Calculated properties

compound & space group & system & theory & remark & result & lab value \\
\hline
NaBiTeSe & P3m1 & P3m1 order with 17% unlike pairs & DFT (LDA) & doubtful: it includes the strain energy of another functional's geometry & formation energy -0.38 eV/atom & - \\
RuNiGe4 & R-3m & - & DFT-PBEsol & - & density 7.828 g/cm3; average nearest-neighbor distance 2.468 Å; unit-cell parameter a 4.053 Å; unit cell dimension c 20.14 Å; mean Ge-site bond distance (CN = 10) 2.726 Å & - \\
In2AlSb2As & P3m1 & +2.4% biaxial strain in the (0001) plane & DFT-PBE & without LO-TO splitting & maximum zone-center phonon frequency (no LO-TO splitting) 327 cm^-1 & - \\
NbWTa2Ge8 & Pmmm & - & PET-OMAD-S (machine-learned potential) & - & polycrystalline shear modulus in the Voigt-Reuss-Hill approximation 109.3 GPa; isotropic Young's modulus in the Voigt–Reuss–Hill (VRH) scheme 265.8 GPa & - \\
MnPdNi6 & P4/mmm & - & PET-OMat-S (machine-learned potential) & - & C44 113.6 GPa; Poisson's ratio (Voigt–Reuss–Hill average) 0.300; longitudinal wave velocity of the polycrystalline aggregate 5.598 km s⁻¹; transverse sound velocity vt of the polycrystalline aggregate 2.992 km s⁻¹; θD from the mean sound velocity 439.2 K & - \\
LiSr2Fe3O6 & Fmmm & - & PBE+U & - & formation energy -2.02 eV/atom & - \\
Ta2O5 (ditantalum pentoxide) & Pmmn & - & DFT-PBE & doubtful & d_min(Ta–any atom) 1.866 Å & - \\
half-Heusler ScPdSb & - & - & DFT-PBEsol & - & theoretical direct gap Eg,dir 1.197 eV & - \\
CSiO4 & F-43m & - & DFT-PBEsol & - & density 2.152 g/cm3; average nearest-neighbor distance 1.406 Å; unit-cell parameter a 6.849 Å; mean C-site bond distance (CN = 4) 1.367 Å & - \\
tetrataenite (NiFe) & - & at 6 GPa & PET-OMat-S (machine-learned potential) & without LO-TO splitting & maximum zone-center phonon frequency (no LO-TO splitting) 315 cm^-1 & - \\
Al2CS & R3m & -2.4% biaxial strain in the (0001) plane & PBE+D3 & - & theoretical band gap Eg 0.75 eV & - \\
Cs2SnPbI6 & P4/mmm & - & DFT-PBEsol & - & polycrystalline shear modulus in the Voigt-Reuss-Hill approximation 7.97 GPa; isotropic Young's modulus in the Voigt–Reuss–Hill (VRH) scheme 20.83 GPa; C11 28.53 GPa; C12 20.71 GPa; C13 4.60 GPa; C33 44.18 GPa & - \\
Ga3Al3NAs5 & Pmm2 & +1.6% biaxial strain in the (001) plane, other dimensions held & HSE06@PBE & - & theoretical direct gap Eg,dir 1.138 eV & - \\
PtAgCu3 & R3m & - & MACE-MPA-0 (machine-learned potential) & - & wavenumber of the lowest-lying optical phonon at the Brillouin zone centre (negative if imaginary) 47.88 cm^-1 & - \\
LiCuS & F-43m & at 4 GPa & PET-OMAD-S (machine-learned potential) & - & average volume per atom 13.0 Å³/atom & - \\
CeZn5 & P6/mmm & +1.2% biaxial strain in the (11-20) plane & DFT-PBEsol & - & total magnetic moment per atom 0.10 Bohr magnetons per atom & - \\
Pd4GeSi & Pmmn & at 6 GPa & DFT-r2SCAN & - & theoretical band gap Eg 0.00 eV & - \\
EuNaInHg & P4/nmm & - & DFT-r2SCAN & - & average volume per atom 27.4 Å³/atom & - \\
Sc2Se3 (scandium sesquiselenide) & R-3m & - & DFT (LDA) & - & formation energy -1.73 eV/atom & - \\
Ba2CeZrO6 & P4/mmm & - & SevenNet-0 (machine-learned potential) & - & average volume per atom 16.6 Å³/atom & - \\
CoPtF4 & Cmmm & on the lattice of CoNiF4 & PBEsol+U & doubtful: the run may have ended in a false, metastable or unconverged electronic or spin state & theoretical band gap Eg 0.22 eV & - \\
InGaTe2 & I4/mcm & +3.6% biaxial strain in the (001) plane, other dimensions held & DFT-r2SCAN & - & wavenumber of the lowest-lying optical phonon at the Brillouin zone centre (negative if imaginary) -36.40 cm^-1 & - \\
HfTi8 & Amm2 & - & PET-MAD-S 1.6 (machine-learned potential) & - & polycrystalline shear modulus in the Voigt-Reuss-Hill approximation 55.89 GPa; isotropic Young's modulus in the Voigt–Reuss–Hill (VRH) scheme 142.2 GPa & - \\
MgAuF3 & Pm-3m & - & WC & - & Poisson's ratio (Voigt–Reuss–Hill average) 0.328; longitudinal wave velocity of the polycrystalline aggregate 4.330 km s⁻¹; transverse sound velocity vt of the polycrystalline aggregate 2.191 km s⁻¹; θD from the mean sound velocity 317.4 K & - \\
CrTaO4 (chromium(III) tantalate) & Pmn21 & - & DFT-PBEsol & - & average volume per atom 11.8 Å³/atom & - \\
GaAlSb2 & Cm & - & DFT-HSE06 & - & theoretical band gap Eg 1.14 eV & - \\
AgSbSe2 (silver antimony diselenide) & R-3m & - & MS2 & - & theoretical band gap Eg 0.00 eV & AgSbSe2 (Fm-3m): band gap = 0.58 eV (298 K) \\
CdZnTe2 & P3m1 & - & PBEsol+D3 & - & C13 36.85 GPa; C33 88.96 GPa; C44 14.27 GPa; Poisson's ratio (Voigt–Reuss–Hill average) 0.357; longitudinal wave velocity of the polycrystalline aggregate 3.535 km s⁻¹; transverse sound velocity vt of the polycrystalline aggregate 1.666 km s⁻¹ & - \\
CuInSe2 & R3m & - & PBE+D2 & - & theoretical band gap Eg 0.00 eV & CuInSe2 (chalcopyrite, I-42d): band gap = 1.04 eV (single crystal, 300 K, spectroscopic ellipsometry) \\
MoF & Fm-3m & at 10 GPa & DFT (LDA) & - & unit-cell parameter a 4.509 Å; density 8.329 g/cm3; average nearest-neighbor distance 2.254 Å; mean Mo-site bond distance (CN = 6) 2.254 Å & - \\
ZrSi5N8 & Pm & - & PET-OMat-S (machine-learned potential) & without LO-TO splitting & maximum zone-center phonon frequency (no LO-TO splitting) 1069 cm^-1 & - \\
NaAgPdH4 & P42/mmc & - & WC & doubtful: it includes the strain energy of another functional's geometry & formation energy -0.03 eV/atom & - \\